Calculated properties

Au2GaPb2 in Cmc21, -1.5% uniaxial strain along [100] by GGA-PBEsol -> volume 24.8 Å³ per atom
CdSnBi₂ in Fm3̄m, at p = 3 GPa by r²SCAN -> volume 27.2 Å³ per atom
Cd₂SnSiAs₄ in Ama2 by r²SCAN -> volume 26.3 Å³ per atom
KAgO₂ in Pmmm, biaxially strained by -3% in the (001) plane by r²SCAN -> volume 15.0 Å³ per atom
Y₃Co₃In in Cmcm by HSE (remark: doubtful: it relaxed to a cell whose proportions differ from the given one's by over 8%) -> volume 21.9 Å³ per atom
LaY2RhPd2In3 in Amm2 by r²SCAN -> volume 22.4 Å³ per atom
Bi₂Ir₂O₇ in Fd3̄m, -0.8% axial strain in the [111] direction by GGA-PBEsol -> volume 12.5 Å³ per atom
La₂FeTe in R3̄m by HSE -> volume 32.3 Å³ per atom
Pd₅PbAs in P4/mmm, biaxially strained by -2.4% in the (001) plane by r²SCAN+rVV10 -> volume 16.3 Å³ per atom
demicheleite-(Br) (BiSBr), biaxially strained by +2.4% in the (010) plane by rev-vdW-DF2 -> volume 28.4 Å³ per atom [measured: unstrained BiSBr (Pnma): volume 26.00 Å³/atom (diffraction)]
MgTa₂O₆ in P4₂/mnm, +1.5% axial strain in the [110] direction by GGA-PBEsol -> volume 11.5 Å³ per atom [measured: unstrained MgTa2O6 (P42/mnm): volume 11.38 Å³/atom (diffraction)]
Ga₂Se₂Te in I4₁md, biaxially strained by +0.5% in the (100) plane by MACE-MPA-0 (machine-learned potential) -> volume 30.3 Å³ per atom [measured: unstrained Ga2Se2Te (I41md): volume 28.26 Å³/atom (diffraction)]
rock-salt RbF in Fm3̄m, +1% axial strain in the [001] direction by GGA-PBEsol -> volume 22.2 Å³ per atom [measured: unstrained RbF (Fm-3m): volume 22.43 Å³/atom (diffraction)]
MnNi₆In in P4/mmm by SevenNet-l3i5 (machine-learned potential) -> volume 11.9 Å³ per atom
ZnCoSe₂ in P4̄m2 by r²SCAN+rVV10 (remark: not the ground state) -> volume 21.9 Å³ per atom
Sn₃Ge₃Cl₁₆ in P1 by r²SCAN+rVV10 -> volume 26.0 Å³ per atom
TaNbO₅ in Pm, biaxially strained by +1.6% in the (001) plane by DFT-LDA -> volume 13.8 Å³ per atom
CrPd₄Au₃ in I4/mmm, nonmagnetic calculation by GGA-PBEsol -> volume 15.0 Å³ per atom
BaPtP₆ in C2/m by PET-OMat-S (machine-learned potential) -> volume 23.5 Å³ per atom
β-MoSi₂ in P6₂22 by SOGGA11 -> volume 13.6 Å³ per atom [measured: MoSi2 (I4/mmm): volume 13.42 Å³/atom (diffraction)]
Cd₃SeTe₂ in C222 by r²SCAN -> volume 29.5 Å³ per atom
IrTi7 in Fm-3m by SevenNet-l3i5 (machine-learned potential) -> volume 16.7 Å³ per atom
In₆BSb₇ in R3 by SevenNet-0+D3(BJ) (machine-learned potential) -> volume 31.7 Å³ per atom
Li₈Ag in I4/mmm by PET-OMAD-S (machine-learned potential) -> volume 18.2 Å³ per atom
In₄GaAlN₃As₃ in Cm, at p = 5 GPa by PET-OMAD-S (machine-learned potential) -> volume 18.4 Å³ per atom
LaCdPO in R3̄m by MACE-MPA-0 (machine-learned potential) -> volume 20.4 Å³ per atom
Sr₆AlGaO₂ in P4/mmm, P4/mmm ordered phase, 67% dissimilar pairs by r²SCAN -> volume 27.2 Å³ per atom
cubic double perovskite Sr₂CrNbO₆, magnetic ordering: ferromagnetic by r²SCAN -> volume 12.3 Å³ per atom
Zr3GaC in Pm-3m by r²SCAN -> volume 18.2 Å³ per atom
NaMg₂InSe₄ in C2 by r²SCAN -> volume 28.1 Å³ per atom
Hg2ZnO3 in Cmc21 by rMS-RPBEl -> volume 16.1 Å³ per atom
rock-salt LiBr in Fm3̄m by DFT-LDA -> volume 18.7 Å³ per atom [measured: volume 20.81 Å³/atom (diffraction)]